First-principles data

## Y$_{2}$RhSi$_{2}$ (P4/mbm, no. 127), (100) surface plane, 6.5 Å thick film
DFT-r2SCAN results
specific surface energy: 1.58 J m⁻²

## CaIn6Sn (P4/mmm)
r2SCAN-L results
remark: doubtful
density of states N(E) averaged over approximately E$_{F}$ ± 0.4 eV: 0.440 states/eV per atom

## Mg$_{3}$LaY$_{2}$Ir$_{3}$ (Amm2, no. 38), (010) surface plane, 6.3 Å thick film
vdW-DF-C09 results
computed bandgap energy: 0.00 eV

## Nb$_{4}$WC$_{2}$N$_{3}$ (P3m1, no. 156), F$_{\mathrm{C}}$ (site 1 of 2), 1/8 substitution
DFT-HSE06 results
substitutional energy: -2.02 eV

## MgMnP (P4/nmm, no. 129), Sn$_{\mathrm{Mg}}$, 1/8 substitution
DFT-r2SCAN results
highest spin magnetic moment among all atomic sites: 3.164 μ_B

## LiLa$_{2}$FeO$_{6}$ (R$\bar{3}$, no. 148), Te$_{\mathrm{Fe}}$, 1/4 substitution
DFT-r2SCAN results
remark: not the ground state
computed widest band gap in the vicinity of the Fermi level: 1.389 eV
computed E$_{gap}$ (HOMO-LUMO): 0.000 eV

## Mg2YPd4Al (R-3m), (11-20) surface, 11.3 Å film
DFT-PBEsol results
work function Φ: 3.97 eV

## orthorhombic LaYO3 (Pnma), Pb substituting for Y, 1 in 8
DFT-r2SCAN results
substitutional energy: 7.76 eV

## Ta$_{3}$MoAsP$_{3}$ (Amm2, no. 38), neutral As$_{\mathrm{i}}$, relative to the pure elements, supercell of 24 atoms
SevenNet-l3i5 (machine-learned potential) results
ΔE$_{f}$: 5.55 eV

## ε-cobalt monosilicide, Sb$_{\mathrm{Co}}$, 25% Sb-doped
DFT-HSE06 results
computed E$_{gap}$ (HOMO-LUMO): 0.000 eV

## BaMnP2S8 (P-3), (10-10) surface, 10.0 Å film
r2SCAN+rVV10 results
highest spin magnetic moment among all atomic sites: 3.497 μ_B

## AsS$_{2}$ (C2, no. 5), 2D sheet, 3-layer-thick film
mTASK results
electron affinity (EA): 2.76 eV

## Pb2STe (R-3m), neutral Pb-on-Te antisite, 32-atom cell
MS-B86bl results
remark: doubtful: the moment doesn't fit the electron count, so bands are partly filled on this k-mesh
computed E$_{gap}$ (HOMO-LUMO): 0.000 eV

## Zn$_{6}$SSe$_{2}$Te$_{3}$ (Cm, no. 8), neutral Zn$_{\mathrm{i}}$, relative to the pure elements, supercell of 24 atoms
DFT-r2SCAN results
ΔE$_{f}$: 2.27 eV

## Nb$_{2}$AgAuIn$_{2}$ (Amm2, no. 38)
DFT-HSE06 results
density of states N(E) averaged over approximately E$_{F}$ ± 0.4 eV: 0.573 states/eV per atom
mixing enthalpy with respect to P63/mmc NbAuIn and P63/mmc NbAgIn: -2.881 meV/atom

## GaS (gallium(II) sulfide) (Pnnm, no. 58), (001) surface plane, 10.9 Å thick film
DFT-PBEsol results
E$_{vac}$ − E$_{VBM}$: 5.51 eV
observed: GaS (P63/mmc): ionisation energy 6.5 eV (ultraviolet photoemission in ultrahigh vacuum)